First-principles data

When HoBaLi3O4 (space group C2/m) is calculated with r²SCAN (remark: 4f moments left out), the net magnetic moment μ is 0.00 μB/atom.
When AgV2O5 (space group C2/m) is calculated with r2SCAN+U, the V/N is 11.8 Å^3/atom.
When Mn2N3 (space group P-3m1) is calculated with r²SCAN, the V/N is 11.6 Å^3/atom.
We ran r²SCAN on Ca2GaC2N5 (space group P2_1/m) and found that its net magnetic moment μ is 0.00 μB/atom.
When Hf2Mo2N (space group P4/mmm) is calculated with r²SCAN, the formation energy from the elements is -0.83 eV atom⁻¹.
When CrZnF4 (space group Cmmm) is calculated with r2SCAN+U, the computed electronic band gap is 0.62 eV.
When SrMn2As2 (space group P-3m1) is calculated with r²SCAN, the net magnetic moment μ is 0.00 μB/atom.
We ran r²SCAN on RuAlO3 (space group P-1) and found that its formation energy from the elements is -2.04 eV atom⁻¹.
When ScBaF (space group P4mm) is calculated with r²SCAN, the computed electronic band gap is 0.00 eV.
When MgGa2TiO6 (space group Pna21) is calculated with r²SCAN, the computed electronic band gap is 3.74 eV.
When YNiNbO5 (space group P-1) is calculated with r2SCAN+U, the signed distance to the hull of all other phases (positive above) is 67 meV/atom.
When the (10-12) surface of ZrNb3Mn6Fe2 (space group P3m1) is calculated with r²SCAN, the surface energy per unit area is 2.45 J/m².
When GaFeMnNi3O8 (space group R3m) is calculated with r2SCAN+U, the modulus of elasticity in shear is 79 GPa and the elastic modulus (E) is 208 GPa.
We ran the RPA on formation and cohesion (on r2SCAN's orbitals) on Zn2La (space group Imma) and found that its RPA formation energy is -0.35 eV atom⁻¹. Measurements on Zn2La (Imma) find a formation enthalpy of -101.1 kJ/mol (powder, 298 K, solution calorimetry in liquid tin).
When Ru2CrMg (space group Fm-3m) is calculated with r²SCAN, the bulk elastic modulus is 220 GPa.
When Ir2TiBa4O12 (space group R-3m) is calculated with r²SCAN, the formation energy from the elements is -2.24 eV atom⁻¹.
We ran GGA-PBEsol on the MnW2B4(015) surface (space group Immm) and found that its surface energy per unit area is 2.16 J/m².
We ran r²SCAN on GdCo3B2 (space group P6/mmm) (remark: the magnetic order is undecided) and found that its maximum local magnetic moment is 7.04 μ_B, its saturation magnetization is 0.00 T and its Fermi-level spin polarization magnitude is 0.00 %. In the lab, GdCo3B2 (P6/mmm) shows a saturation moment per atom of 1.15 μB (magnetization).
When rocksalt zinc(II) oxide (space group Fm-3m) is calculated with GGA-PBEsol, the formation energy from the elements is -1.36 eV atom⁻¹. As measured, ZnO (hexagonal, P63mc) has a formation enthalpy of -348 kJ/mol (293 K).
When Mn4Ir3Al4 (space group P4/mmm) is calculated with r²SCAN, the modulus of elasticity in shear is 78 GPa and the elastic modulus (E) is 200 GPa.
When Ti3GaN4 (space group R3m) is calculated with r²SCAN, the mass density is 5.60 g/cm³, the signed distance to the hull of all other phases (positive above) is 113 meV/atom, the cohesive energy Ec is 6.01 eV atom⁻¹ and the total density of states (TDOS) at EF is 0.24 per eV per atom.
We ran r²SCAN on MnYCaC2 (space group Pnma) and found that its bulk elastic modulus is 89 GPa.
When Li4CaSeI4 (space group P3m1) is calculated with r²SCAN, the modulus of elasticity in shear is 6 GPa and the elastic modulus (E) is 15 GPa.
When ScGa2CrSe6 (space group P21/m) is calculated with r2SCAN+rVV10 (remark: the magnetic order is undecided), the net magnetic moment μ is 0.30 μB/atom.